Computed values

| compound | space group | system | observed | theory | remark | result |
|---|---|---|---|---|---|---|
| Hf2ZrS4Te2 | #156 | at a pressure of 1 GPa | - | r2SCAN+D3(BJ) | - | change in volume -3.055 % |
| hexagonal TaSi2 | - | - | - | r2SCAN | - | density of states within about 0.2 eV of the Fermi level 0.306 states/eV per atom |
| NbPtGa | #216 | - | - | PBEsol | - | Poisson's ratio (Hill average) 0.327; longitudinal speed of sound in a polycrystal 5.041 km/s; transverse speed of sound in a polycrystal 2.557 km/s; elastic Debye temperature 325.9 K |
| MgCd2AsClI2 | #6 | - | - | PBEsol+U | doubtful | hole mass (harmonic mean over directions) 0.329 m_e |
| Na2PbI4 | #65 | -1.2% equibiaxial strain in (001) | - | PBEsol | - | static dielectric constant 10.2 |
| SrBr2 | #136 | - | SrBr2 (P4/n): volume = 32.22 Å³/atom (diffraction) | SevenNet-0 (machine-learned potential) | - | volume 40.2 Å³ per atom |
| TiSiC2 | #160 | - | - | PET-OMat-S (machine-learned potential) | without LO-TO splitting | highest zone-center phonon frequency 734 cm⁻¹ |
| TiHfWC3 | Imm2 | - | - | vdW-DF-C09 | - | volume 10.8 Å³ per atom |
| Ba4AsSe2F | #10 | - | - | HSE06 | - | formation energy -2.19 eV per atom |
| CuAl2-type CuIn2 | - | - | - | LDA (VWN) | - | density of states within about 0.2 eV of the Fermi level 0.382 states/eV per atom |
| Sn3Si7 | I-4m2 | -3% uniaxial strain along [110] | - | PBEsol | - | volume 23.5 Å³ per atom |
| Hg2ZnSSe2 | #8 | - | - | HSE06 | - | theoretical band gap 0.62 eV |
| HfTiN2O | #107 | - | - | SCAN+rVV10 | doubtful | hole mass (harmonic mean over directions) 0.541 m_e |
| LaSF | #187 | - | LaSF (tetragonal, PbFCl type, P4/nmm): optical gap = 3.0 eV (diffuse reflectance) | AM05 | - | theoretical band gap 1.44 eV |
| WO3 | Pm-3m | +6.75% shear strain between [001] and [110] | unstrained WO3 (phase not stated): band gap = 2.6 eV (direct) | HISS+SOC | - | theoretical band gap 2.09 eV |
| Mg4Cu3In | P4/mmm | - | - | r2SCAN | - | theoretical band gap 0.00 eV |